Q: What does PET-MAD-S 1.6 (machine-learned potential) give for Na4LiF5 (I4/mmm)?
A: The lowest optical phonon at the zone centre (negative if imaginary) is -154.9 cm⁻¹.

Task: estimate the DFT-r2SCAN result for ordered Zr<sub>0.25</sub>Ti<sub>0.75</sub>O<sub>2</sub> (P-4m2).
Answer: computed band gap 2.49 eV

Q: What does DFT-PBE give for BaPdAgIn<sub>2</sub> (I4mm)?
A: The volume is 26.8 Å³ per atom.

Q: What does PBE+D3(BJ) give for ordered W<sub>0.5</sub>Mo<sub>0.5</sub>Se<sub>2</sub> (P-6m2) (-0.75% equibiaxial strain in (0001))?
A: The computed band gap is 0.80 eV.
When W0.5Mo0.5Se2 (monolayer, P63/mmc) is measured, the optical gap is 1.65 eV (monolayer, 12 K, photoluminescence).

Task: estimate the DFT-PBEsol result for TiHf<sub>2</sub>NbO<sub>8</sub> (P2) (uniaxial strain ε = +1.5% along [010]).
Answer: computed band gap 0.00 eV

Q: What does GFN1-xTB (tight binding) give for B<sub>6</sub>N<sub>5</sub>P (P-6m2) (remark: without LO-TO splitting)?
A: The top optical phonon is 2027 cm⁻¹.

Task: estimate the HSE06@PBE result for BeBrCl (Pbam) (-3% strain along the [001] axis, no transverse cell relaxation).
Answer: computed smallest direct gap 7.082 eV

Q: What does DFT-PBEsol give for ordered Sn<sub>0.2</sub>Ge<sub>0.2</sub>Si<sub>0.6</sub> (R3m) (-1% equibiaxial strain in (0001))?
A: The density of states within about 0.2 eV of the Fermi level is 0.090 states/eV per atom, the energy relative to the unstrained cell is 2.437 meV/atom and the mean in-plane stress, positive in tension is -1.587 GPa.